HSE06 predicts that MgCd3S4 (I-42m) has a calculated least direct gap of 2.66 eV.
HSE06 predicts that cesium hexafluororhenate(IV) (P$\bar{3}$m1, #164) has a calculated least direct gap of 4.18 eV.
r²SCAN gives La$_{2}$AlWN$_{5}$ (Imm2, #44) a calculated least direct gap of 2.05 eV.
r2SCAN+rVV10 gives Y$_{2}$MoO$_{5}$(O$_{2}$) (P2$_{1}$/c, #14) a calculated least direct gap of 2.63 eV.
Measurements on InN (P63mc) find a band gap of 0.7 eV (approximate). HSE06 predicts that wurtzite InN (P63mc) has a calculated least direct gap of 0.67 eV.
In the lab, AlN (4H, P63mc) shows a band gap of 5.9 eV (film, 298 K, approximate value, epitaxial layer on 4H-SiC, reflectance spectra). HSE06 gives 4H-aluminium nitride (P6$_{3}$mc, #186) a calculated least direct gap of 5.57 eV.
HSE06+D3 predicts that LaCuSiTe$_{4}$ (Cc, #9) has a calculated least direct gap of 1.54 eV and a density of 6.13 g/cm³.
Experiment gives WO3 (P21/c) a smallest direct gap of 3.5 eV (direct optical gap, photoelectrochemical). Experiment gives WO3 (phase not stated) a band gap of 2.6 eV (direct). HSE06 predicts that tetragonal tungstia (P4/ncc, #130) has a calculated least direct gap of 2.41 eV and a calculated band gap with spin-orbit coupling of 2.37 eV.
r2SCANh gives Mg$_{4}$Ga$_{6}$Te$_{13}$ (I$\bar{4}$3m, #217) a calculated least direct gap of 1.42 eV, a calculated band gap with spin-orbit coupling of 1.41 eV, a density of 4.24 g/cm³ and an energy above competing phases of 152 meV/atom.
HSE06 gives Cd$_{2}$Au$_{2}$S$_{3}$ (F222, #22) a calculated least direct gap of 1.04 eV.
HSE06 gives magnesium carbodiimide (P6$_{3}$/mmc, #194) a calculated least direct gap of 5.37 eV.
HSE06 gives Fe$_{2}$AlVO$_{6}$ (R3, #146) a calculated least direct gap of 1.97 eV, a density of 4.90 g/cm³ and an energy above competing phases of 30 meV/atom.
HSE06 gives LiTa$_{3}$Ir$_{3}$AlSn$_{2}$ (Imm2, #44) a calculated least direct gap of 1.76 eV and a calculated band gap with spin-orbit coupling of 1.35 eV.
HSE06 gives TlPb$_{2}$BiO$_{4}$ (Cmm2, #35) a calculated least direct gap of 1.90 eV.
HSE06 predicts that TlAgF4 (R-3m) has a calculated least direct gap of 1.49 eV and a calculated band gap with spin-orbit coupling of 1.36 eV.
HSEsol gives CsLi$_{5}$Te$_{3}$ (P4$_{2}$/mnm, #136) (spin-unpolarized) a calculated least direct gap of 2.55 eV and a density of 3.78 g/cm³.
HSE06 gives WTeSe (Cm, #8) a calculated least direct gap of 1.61 eV.
HSE06 gives Mn$_{2}$RhH$_{4}$Br (P$\bar{4}$m2, #115) a calculated least direct gap of 1.20 eV.
r²SCAN predicts that CaGa$_{2}$Te$_{4}$ (I422, #97) has a calculated least direct gap of 0.74 eV.
r2SCANh predicts that SrGa$_{2}$O$_{3}$Cl$_{2}$ (P$\bar{3}$, #147) has a calculated least direct gap of 4.21 eV, a calculated band gap with spin-orbit coupling of 3.92 eV, a density of 4.35 g/cm³ and an energy above competing phases of 47 meV/atom.
HSE06 predicts that Sc2MoO5 (P4/m) has a calculated least direct gap of 1.61 eV.
HSE06 predicts that Cu2RhIrRe2S8 (I-4) has a calculated least direct gap of 1.40 eV, a calculated band gap with spin-orbit coupling of 1.27 eV, a density of 7.49 g/cm³ and an energy above competing phases of -22 meV/atom.
r²SCAN gives LiInPo$_{2}$ (P$\bar{4}$m2, #115) a calculated least direct gap of 0.45 eV.
r²SCAN predicts that Cs$_{2}$GeSi (C2/c, #15) has a calculated least direct gap of 1.72 eV.
r2SCAN+rVV10 predicts that BiSb$_{2}$Se$_{5}$ (P2$_{1}$/m, #11) has a calculated least direct gap of 0.72 eV.
HSE06 gives Mn2TaO6 (P42nm) a calculated least direct gap of 1.78 eV.
r2SCAN+rVV10 predicts that SiSe3 (Cc) has a calculated least direct gap of 1.77 eV.
HSE06 gives RbLiMnTe$_{2}$ (I$\bar{4}$m2, #119) a calculated least direct gap of 3.07 eV and a calculated band gap with spin-orbit coupling of 2.72 eV.
r2SCAN+U predicts that Bi$_{3}$WO$_{7}$ (P1, #1) has a calculated least direct gap of 1.21 eV.
r²SCAN gives AuIn$_{2}$GaO$_{5}$ (C2/m, #12) a calculated least direct gap of 1.19 eV.
HSE06 gives MoBe$_{4}$C$_{3}$ (P6$_{3}$/mmc, #194) a calculated least direct gap of 0.86 eV.
Measurements on Ca2Os2O7 (weberite, orthorhombic, Imma) find a band gap of 0.24 eV (20 K, optical reflectance). HSE06 predicts that cubic pyrochlore Ca$_{2}$Os$_{2}$O$_{7}$ has a calculated least direct gap of 1.77 eV, a density of 7.10 g/cm³ and an energy above competing phases of 19 meV/atom.